Simulation summary

Within HSE12, Sc2Mn2FeCo3C2 [Fmmm] is found to have a calculated band gap Eg of 0.00 eV.
half-Heusler MnPtSn was studied in DFT-r2SCAN, where its cell volume per atom equals 19.9 Å³/atom. As measured, it has a volume of 20.47 Å³/atom (diffraction).